{"compound": "KLaBaF6", "space_group": "P3", "method": "RS-DDH", "calculated band gap [eV]": 11.53}
{"compound": "CaMg3Zn", "space_group": "I4mm, tetragonal", "method": "DFT-HSE06", "calculated band gap [eV]": 0.00}
{"compound": "alpha-cristobalite SiO2", "space_group": "P41212", "method": "PBEsol+D3", "calculated band gap [eV]": 5.65, "experiment": "SiO2 (phase not stated): band gap = 9.0 eV (indirect)"}
{"compound": "iron(III) niobate", "space_group": "Cmmm, orthorhombic", "method": "DFT-r2SCAN", "remark": "not the ground state", "calculated band gap [eV]": 0.80, "experiment": "FeNbO4 (phase not stated): band gap = 2.05 eV (indirect, photoelectrolysis quantum efficiency)"}
{"compound": "iron monoaluminide", "space_group": "Imma, orthorhombic", "system": "under 6 GPa pressure", "method": "AM05", "calculated band gap [eV]": 0.00, "experiment": "FeAl (Pm-3m) at ambient pressure: band gap = 0 eV (metallic, no gap)"}
{"compound": "MgCN2", "space_group": "P63/mmc", "system": "+6.75% shear strain between [1-100] and [0001]", "method": "GW (G0W0 from PBEsol)", "calculated band gap [eV]": 6.15}
{"compound": "GaAl3N2P2", "space_group": "P3m1, trigonal", "system": "biaxially strained by +1.5% in the (0001) plane", "method": "HSE12s", "calculated band gap [eV]": 0.21}
{"compound": "CdIn2GeSbAs3", "space_group": "Cm", "system": "+1.5% uniaxial strain along [010], other dimensions held", "method": "DFT-PBEsol", "remark": "doubtful: the gap is so narrow that the bands may be crossed or inverted", "calculated band gap [eV]": 0.05}
{"compound": "Al3Ga2NPAs3", "space_group": "Cm", "method": "r2SCAN0+SOC", "calculated band gap [eV]": 2.04}
{"compound": "CGeSi", "space_group": "C2/m", "method": "DFT-HSE06", "calculated band gap [eV]": 0.00}
{"compound": "CsPbCO3F", "space_group": "P-6m2, hexagonal", "method": "PBEsol0", "calculated band gap [eV]": 5.41, "experiment": "optical gap = 4.15 eV (at an unstated temperature, by UV-visible diffuse reflectance)"}
{"compound": "Ti3Ir2Pt", "space_group": "P4/mmm, tetragonal", "method": "DFT-HSE06", "calculated band gap [eV]": 0.00}
{"compound": "Co3Si", "space_group": "P6_3/mmc, hexagonal", "system": "uniaxial strain ε = -1.2% along [0001]", "method": "HISS", "calculated band gap [eV]": 0.00, "experiment": "unstrained Co3Si (phase not stated): band gap = 0 eV (metallic, no gap)"}
{"compound": "AlSBr", "space_group": "Pmn2_1, orthorhombic", "method": "r2SCAN+D3(BJ)", "calculated band gap [eV]": 3.13}
{"compound": "TiNbRuAl5", "space_group": "P4/mmm, tetragonal", "method": "DFT-PBEsol", "calculated band gap [eV]": 0.00}
{"compound": "Ni2PtAg3Bi6", "space_group": "R-3, rhombohedral", "method": "HSEsol", "calculated band gap [eV]": 0.00}